Crystal; Symmetry; Case; Method; Atomic volume [Å³ per atom]; observed
Cd2Mg4S3Se3; P3m1, No. 156; -; DFT-HSE06; 25; -
NaLuAg2Cl6; R3, No. 146; at 6 GPa; DFT-PBEsol; 21; -
Cs3MoO3Cl3; R3, No. 146; -; DFT-HSE06; 29; -
WNb2S6; P-6m2; -; rev-vdW-DF2; 19; -
C15 HfMo2; -; -; DFT-PBEsol; 18; volume 17.93 Å³/atom (diffraction)
AuCoS2; P63/mmc; -; DFT-PBEsol; 16; -
PbCu2GeO4; I222, No. 23; -; DFT-PBEsol; 13; -
CsAuO; I4/mmm, No. 139; -; r²SCAN+D4; 27; volume 26.54 Å³/atom (diffraction)
Ag7Ge; Fm-3m, No. 225; -; DFT-PBEsol; 17; -
GeSe; Pm-3m; -; PET-MAD-S 1.6 (machine-learned potential); 21; GeSe (Pnma): volume 22.91 Å³/atom (diffraction)
CoPt7; I4/mmm, No. 139; -0.8% biaxial strain in the (001) plane; DFT-PBEsol; 14; -
Pd2TeSe6; P-31m, No. 162; -; TM; 21; -
Sc2Co3Ga; R-3m, No. 166; -; DFT-PBEsol; 14; -
Zr2PdAu3Al2; P3m1; -; HSEsol; 18; -
Ag2ZnSiS4; Pc; at 3 GPa; PET-MAD-S 1.6 (machine-learned potential); 20; -
Au6Sn5; C2/c, No. 15; +1.5% biaxial strain in the (001) plane; DFT-HSE06; 23; -